DFT results

[PET-MAD-S 1.6 (machine-learned potential)] 2H-SiC (P63mc), +1.6% biaxial strain in the (11-20) plane: volume = 10.7 Å³/atom [lab value: unstrained SiC (P63mc): volume = 10.34 Å³/atom (diffraction)]
[DFT-HSE06] ZrTe (Fm-3m): average DOS within approximately ±0.2 eV of the Fermi level = 0.792 states/eV per atom, average vF = 7.699 10⁵ m/s
[DFT-HSE06] MnCo (R-3m): volume = 10.0 Å³/atom
[MACE-MPA-0+D3(BJ) (machine-learned potential)] Ag2GaBO4 (I-4), +1.5% biaxial strain in the (001) plane: volume = 11.5 Å³/atom